DFT results

1. HgZnSeTe (P3m1), (11-20) surface, 4.3 Å film: HSE06+D3(BJ) calculated band gap 2.78 eV
2. (010) Ge2 Se1 Sn1 Te2 surface (Cm), 4.2 Å thick film: r2SCAN electron affinity 3.92 eV
3. Ge1 Pd1 Pt1 (Cm): PBEsol lattice constant a 6.654 Å, lattice constant b 11.44 Å, lattice constant c 3.537 Å
4. Mg1 Mn4 O6 (P-1): PBEsol lattice constant a 4.962 Å, lattice constant b 5.254 Å, lattice constant c 5.680 Å
5. (001) Pd3 Ti2 surface (Cmcm), 6.8 Å thick film: PBEsol density of states within about 0.2 eV of the Fermi level 0.972 states/eV per atom
6. (11-20) Bi1 Sb1 surface (R3m), 4.4 Å thick film: PBEsol electron affinity 4.13 eV
7. Ge6Se7S5 (P1): HSE06 (remark: doubtful: it includes the strain energy of another functional's geometry) energy of mixing from GeSe2 and GeS2 in the Fdd2 structure 5.229 meV/atom
8. W3Zr2Si4 (C2/m): r2SCAN formation energy 0.00 eV/atom
9. ZnGeN2 (R3m): PBE lowest optical phonon at the zone centre (negative if imaginary) 120.0 cm⁻¹
10. As1 In2 P1 (I-42d): r2SCAN volume 27.1 Å³/atom
11. (100) Ga1 Pb2 Sn2 surface (P2/c), 12.2 Å thick film: PBE (remark: doubtful: it includes the strain energy of another functional's geometry) surface energy 0.37 J/m2
12. cubic NbN: SevenNet-l3i5 (machine-learned potential) volume 11.0 Å³/atom; vs experiment: volume 10.47 Å³/atom (diffraction)
13. Ba3 Hf2 O9 Zr1 (P4/mmm), Fe incorporated on the Hf sublattice, substitution level 1/4: PBEsol (remark: doubtful: the moment doesn't fit the electron count, so bands are partly filled on this k-mesh) net spin moment of the cell 3.838 μB, largest spin moment on one atom 2.856 μB
14. (11-20) As1 Be1 Ge1 P1 surface (R3m), 9.4 Å thick film: r²SCAN+D3(BJ) ionization energy 5.19 eV
15. Co1 In2 Ni1 (P4/mmm), Al incorporated on the Ni sublattice, 25% Al doping: LDA density of states within about 0.4 eV of the Fermi level 0.645 states/eV per atom, net spin moment of the cell 0.000 μB, largest spin moment on one atom 0.000 μB, spin polarisation near the Fermi level -3.77 %
16. Cr1 O3 V1 (R3c): r2SCAN (remark: not the ground state) calculated band gap 0.43 eV
17. carrollite (Co2CuS4): SevenNet-0 (machine-learned potential) formation energy -0.43 eV/atom
18. HfZr3 (P63/mmc), Na substituting for Zr, 8.33% Na: PBE density of states within about 0.4 eV of the Fermi level 0.978 states/eV per atom
19. BN (P-6m2), sheet, 1 layer: LDA calculated smallest direct gap 4.540 eV; vs experiment: BN (hexagonal (h-BN), P63/mmc): smallest direct gap 6.4 eV (film, 300 K, photocurrent spectroscopy)
20. Te-I: PBEsol+D3 (remark: doubtful: the gap is so narrow that the bands may be crossed or inverted) calculated band gap 0.11 eV; vs experiment: band gap 0.32 eV (trigonal, quoted from earlier literature)
21. GaAl2PAs2 (P3m1): HSE06@PBE calculated band gap 1.93 eV
22. (100) Cs1 Cu1 O1 surface (Cmcm), 11.8 Å thick film: PBEsol ionization energy 2.29 eV
23. N3 Nb1 Ta2 (P-6): MACE-MPA-0 (machine-learned potential) formation energy -1.01 eV/atom
24. Co1 Fe7 (Im-3m): optB86b-vdW density of states within about 0.4 eV of the Fermi level 0.817 states/eV per atom, spin polarisation near the Fermi level 11.92 %, largest spin moment on one atom 2.427 μB